First-principles data

Calculations on Sc₂YN₃ (space group P3̄m1) with GGA-PBEsol yield a ΔE_f of -1.98 eV atom⁻¹.
Calculations on MoWS₆ (space group Amm2) with r²SCAN yield a ΔE_f of -0.26 eV atom⁻¹.
With PBEsol+D3, we obtain for cubic perovskite BaGeO3 (space group Pm-3m) (started as C2/m) (remark: doubtful: it includes the strain energy of another functional's geometry) a ΔE_f of -2.28 eV atom⁻¹.
Calculations on TiAl (titanium monoaluminide) (space group P6̄m2) with LAK yield a ΔE_f of -0.28 eV atom⁻¹. Measurements on TiAl (P4/mmm) find a formation enthalpy of -0.3783 eV/atom (from fcc Al and alpha-Ti).
With r²SCAN, we obtain for Cr₂PbSiO₆ (space group P4mm) (remark: doubtful: it includes the strain energy of another functional's geometry) a ΔE_f of -1.62 eV atom⁻¹.
With SevenNet-0 (machine-learned potential), we obtain for AgRbF₃ (space group Pm3̄m) a ΔE_f of -1.84 eV atom⁻¹.
With LAK, we obtain for NiZn (space group R-3m) a ΔE_f of -0.06 eV atom⁻¹.
Calculations on Mg₅S₄Se (space group I4̄m2) with GGA-PBEsol yield a ΔE_f of -1.37 eV atom⁻¹.
Calculations on GeSnO4 (space group Cmmm) with MACE-MPA-0 (machine-learned potential) yield a ΔE_f of -1.76 eV atom⁻¹.
With SCAN, we obtain for Sc3In3GaN7 (space group R3m) (remark: doubtful: it includes the strain energy of another functional's geometry) a ΔE_f of -0.90 eV atom⁻¹.
Calculations on cubic strontium zirconium trioxide with PW91 (remark: doubtful: it includes the strain energy of another functional's geometry) yield a ΔE_f of -3.28 eV atom⁻¹. As measured, SrZrO3 (Pnma) has a formation enthalpy of -422.6 kcal/mol (298 K).
With MS2, we obtain for Hf4Al2CN (space group P-3m1) (remark: doubtful: it includes the strain energy of another functional's geometry) a ΔE_f of -0.95 eV atom⁻¹.
With PW91, we obtain for WMn (space group Pm-3m) (remark: not the ground state; doubtful: it includes the strain energy of another functional's geometry) a ΔE_f of 0.13 eV atom⁻¹.
Calculations on AlInSc₂N₄ (space group P2/m) with MACE-MPA-0 (machine-learned potential) yield a ΔE_f of -1.14 eV atom⁻¹.
Calculations on Bi₂O₂Se (bismuth oxyselenide) (space group I4/mmm) with SevenNet-0 (machine-learned potential) yield a ΔE_f of -1.02 eV atom⁻¹. Experiment gives it a formation enthalpy of -437.7 kJ/mol (298 K, temperature dependence of measured decomposition pressure).
Calculations on GePb₄C₅ (space group R3m) with r²SCAN+rVV10 (remark: doubtful: it includes the strain energy of another functional's geometry) yield a ΔE_f of 1.29 eV atom⁻¹.